Simulation summary

| compound | space group | system | method | remark | result | measured |
|---|---|---|---|---|---|---|
| zinc-blende AlAs | F-43m | - | r2SCAN0 | - | computed largest E_g near the Fermi energy 2.991 eV; computed HOMO-LUMO gap 2.991 eV | band gap = 2.23 eV (sphalerite, 298 K) |
| cubic BaPtAs | - | As_{Pt}×, 24-atom cell, from the pure elements | PBE | doubtful: it includes the strain energy of another functional's geometry | formation energy E_f 1.47 eV | - |
| monoclinic In2S2Te | C2 | - | PET-OMat-S (machine-learned potential) | - | cell volume per atom 26.4 Å³/atom | - |
| ZB gallium arsenide | - | Al_{Ga}, 1 in 16 | HSE06@PBE | - | computed largest E_g near the Fermi energy 1.204 eV; computed HOMO-LUMO gap 1.204 eV | undoped GaAs (zincblende, F-43m): band gap = 1.42 eV (300 K, spectroscopic ellipsometry) |
| ScAl5In2N8 | P2/m | - | PBEsol | doubtful | orientationally averaged effective hole mass (harmonic average) 0.644 mₑ | - |
| rhombohedral Si2GeSn (11-20) surface | R3m | 6.1 Å film, hydrogen-capped | HSE06 | - | computed minimum direct energy gap 2.139 eV | - |
| rhombohedral ferric oxide | R-3c | - | PBEsol | - | ΔE_f -1.31 eV/atom | Fe2O3 (trigonal, R-3c): formation enthalpy = -824 kJ/mol |
| L12 AgAu3 | Pm-3m | Cu_{Ag}, 1 in 8 | PET-OMat-S (machine-learned potential) | - | substitution energy 0.16 eV | - |
| trigonal MgZnO2 (11-20) surface | P3m1 | 4.9 Å film | PBE | - | electron affinity 3.41 eV | - |
| monoclinic HfTiCo3GeSi3 | Pm | - | PBE | doubtful: the cell and its end members may not have kept one structure | ΔE_mix vs. Amm2 Ti2Co3GeSi3 and Amm2 Hf2Co3GeSi3 1.827 meV atom⁻¹ | - |
| triclinic Zn3CdSe4O12 | P-1 | - | PBEsol | - | ΔE_f -1.09 eV/atom | - |
| monoclinic BaNi2As2 (001) surface | C2/m | 11.9 Å film | PBEsol | - | vacuum work function 4.21 eV | - |
| cubic aluminum antimonide | F-43m | Ge_{Sb}, 1 in 16 | MACE-MPA-0+D3(BJ) (machine-learned potential) | - | substitution energy 0.69 eV | - |
| trigonal In2GaAsSb2 | P3m1 | - | PET-MAD-S 1.6 (machine-learned potential) | - | C44 22.06 GPa; Poisson's ratio (Voigt–Reuss–Hill average) 0.278; empirical Vickers hardness estimate 3.775 GPa; polycrystalline longitudinal elastic wave velocity v_l 3.820 km/s; shear sound speed (polycrystalline) 2.119 km/s; Debye temperature derived from elastic moduli 224.4 K | - |
| monoclinic manganese phosphorus trisulfide | C2/m | sheet, 1 layer | LDA | not the ground state | net magnetization 0.99 μ_B/atom | - |
| orthorhombic GaAl3P3As | Pmm2 | V_{Al}× (site 3 of 3), 32-atom cell, from the pure elements | PBEsol+D3(BJ) | doubtful: it includes the strain energy of another functional's geometry | formation energy E_f 4.42 eV | - |
| Ga3PAsSb | P3m1 | - | r2SCAN | - | mean density of states in a window of roughly ±0.2 eV centred on E_F 0.013 states/eV per atom | - |
| HfSnSe2S2 | Cm | - | vdW-DF-cx | doubtful: it includes the strain energy of another functional's geometry | ΔE_mix vs. P3m1 HfSnS4 and P3m1 HfSnSe4 5.332 meV atom⁻¹ | - |
| B2 BeNi (110) surface | - | 9.1 Å film | PBEsol | - | average nearest-neighbour interatomic distance 2.216 Å; film thickness t from the outermost nuclear positions 7.422 Å; min. internuclear distance 2.183 Å | - |
| 3C-silicon carbide | - | In_{Si}, 1 in 16 | SevenNet-l3i5 (machine-learned potential) | - | substitution energy 3.15 eV | - |
| CoNiB | Ima2 | (010) surface, 5.0 Å film | PBE | - | computed electronic band gap 0.00 eV | - |
| monoclinic GST124 | C2/m | - | r2SCAN | - | mean density of states in a window of roughly ±0.4 eV centred on E_F 0.379 states/eV per atom | - |
| trigonal Hf2SSe3 | P-3m1 | sheet, 1 layer | PBE+D3(BJ) | - | computed electronic band gap 0.56 eV | bulk Hf2SSe3 (alloy, P-3m1): band gap = 1.35 eV (300 K, optical absorption edge) |
| Mn2NiAuSb2 | R3m | neutral Au-on-Ni antisite, 24-atom cell | r2SCAN | - | mean density of states in a window of roughly ±0.4 eV centred on E_F 0.195 states/eV per atom; spin polarization near E_F 50.95 %; net spin magnetic moment per cell 36.93 μ_B; maximum local spin moment 4.196 μ_B | - |
| PdPtGe2 | Pmn21 | (100) surface, 7.3 Å film | PBE | - | mean density of states in a window of roughly ±0.2 eV centred on E_F 0.416 states/eV per atom | - |
| In2SeS | P-6m2 | Zn substituting for In (next to 1 In and 3 S), 6.25% Zn | PBE+D3(BJ) | doubtful: the moment doesn't fit the electron count, so bands are partly filled on this k-mesh | net spin magnetic moment per cell 0.555 μ_B; maximum local spin moment 0.027 μ_B | - |
| monoclinic In5AlP2As4 | Pm | V_{In}× (site 4 of 5), 24-atom cell, from the pure elements | r2SCAN+D3(BJ) | doubtful: it includes the strain energy of another functional's geometry | formation energy E_f 4.38 eV | - |
| rhombohedral InGaTe2 | R-3m | V_{Ga}×, 28-atom cell | PBE+D3(BJ) | - | mean density of states in a window of roughly ±0.4 eV centred on E_F 0.349 states/eV per atom | - |
| In4GaP2As3 | R3m | - | PET-OMat-S (machine-learned potential) | - | bulk modulus B_0 53 GPa | - |
| GaAlAs2 | Pmn21 | S substituting for As (next to 3 Al and 1 Ga), 1 in 16 | r2SCAN+rVV10 | - | computed largest E_g near the Fermi energy 1.502 eV; computed HOMO-LUMO gap 0.000 eV | - |
| orthorhombic Al3PSb2 (100) surface | Imm2 | 6.3 Å film | HSE06@PBE | - | computed electronic band gap 0.64 eV | - |
| 4H-zinc sulfide | P63mc | Ga_{Zn} (site 1 of 2), 1 in 16 | r2SCAN | doubtful: the moment doesn't fit the electron count, so bands are partly filled on this k-mesh | net spin magnetic moment per cell 0.667 μ_B; maximum local spin moment 0.154 μ_B | - |